Simulation summary

Task: estimate the r2SCAN result for aragonite CaCO$_3$ (temperature: 300).
Answer: κ$_L$,c(300 K) from DFT (r2SCAN) + phonon BTE 2.55 W/(m K)
Measurements on it find a thermal conductivity of 2.3 W/(m K) (aragonite, 298 K, average of literature measurements, mostly 20-35 C).

Q: What does r²SCAN+rVV10 give for CsCu$_2$NbTe$_4$ [#5] (temperature: 300)?
A: The κ$_L$,c(300 K) from DFT (r2SCAN) + phonon BTE is 0.61 W/(m K).

Q: What does r2SCAN give for YSi$_3$O [#164] (temperature: 300)?
A: The κ$_L$,c(300 K) from DFT (r2SCAN) + phonon BTE is 4.87 W/(m K).

Q: What does r²SCAN+rVV10 give for antifluorite Mg$_2$Sn (temperature: 300)?
A: The κ$_L$,c(300 K) from DFT (r2SCAN) + phonon BTE is 8.63 W/(m K).
Experimentally, it has a thermal conductivity of 5.9 W/(m K) (300 K).

Q: What does r²SCAN+rVV10 give for wurtzite MgS [#186] (temperature: 300, grain: 20)?
A: The κ$_L$,c(300 K) from DFT (r2SCAN) + phonon BTE is 40.06 W/(m K).

Q: What does r2SCAN give for half-Heusler ZrCoSb [#216] (temperature: 300)?
A: The κ$_L$,c(300 K) from DFT (r2SCAN) + phonon BTE is 26.31 W/(m K).
In the lab, it shows a thermal conductivity of 12.6 W/(m K) (half-Heusler, polycrystal, 323 K, lattice part).

Task: estimate the r2SCAN result for CaScB$_3$O$_7$ [#35] (temperature: 300).
Answer: κ$_L$,c(300 K) from DFT (r2SCAN) + phonon BTE 12.61 W/(m K)

Q: What does r²SCAN+rVV10 give for Be2SiTe4 [I-42m] (temperature: 300)?
A: The κ$_L$,c(300 K) from DFT (r2SCAN) + phonon BTE is 1.04 W/(m K).